With PW91, we obtain for LiLaAg2 [P4/mmm] (+0.8% uniaxial strain along [110]) a volume of 23.6 Å³ per atom.
With MACE-MPA-0 (machine-learned potential), we obtain for Ni₃PdSi₄ [Pm, No. 6] a formation energy of -0.50 eV per atom.
Calculations on AlLaO₃ [I4/mcm, No. 140] with GW (G0W0@PBE) yield a theoretical band gap of 4.84 eV. Measurements on AlLaO3 (amorphous) find a band gap of 5.6 eV.
With r2SCAN, we obtain for a 2D form of ZrBr₂ an electron affinity of 3.82 eV.
With Stillinger-Weber (force field), we obtain for Zn3S2Se [Cm] (-1.6% uniaxial strain along [100]) a volume of 20.9 Å³ per atom.
Calculations on InCuSe₂ [I-42d, No. 122] (on the lattice of CuGaSe2) with PBE yield a mean distance to the nearest neighbour of 2.401 Å and a mean distance from the In site to its 4 nearest neighbours of 2.569 Å.
With PBEsol, we obtain for InCuO₂ [P3m1, No. 156] a volume of 13.5 Å³ per atom. In experiments on InCuO2 (R-3m), the volume is 13.60 Å³/atom (diffraction).
With r2SCAN, we obtain for TaNbP2 [P3m1] a mean Fermi velocity of 2.231 10⁵ m/s.
With PET-OMat-S (machine-learned potential), we obtain for CrMo₅Ti₂N₈ [P3m1, No. 156] (+3% biaxial strain in the (0001) plane) a volume of 10.2 Å³ per atom.
Calculations on AlTh₂ [I4/mcm, No. 140] with r2SCAN+D3(BJ)-ATM yield a volume of 27.8 Å³ per atom.
With WC, we obtain for YSc₂N₃ [I4/mmm, No. 139] a density of states within about 0.2 eV of the Fermi level of 0.028 states/eV per atom.
With PET-OMat-S (machine-learned potential), we obtain for NiFeSbBr [P3m1, No. 156] (remark: doubtful: it relaxed to a cell whose proportions differ from the given one's by over 8%) a formation energy of 0.13 eV per atom.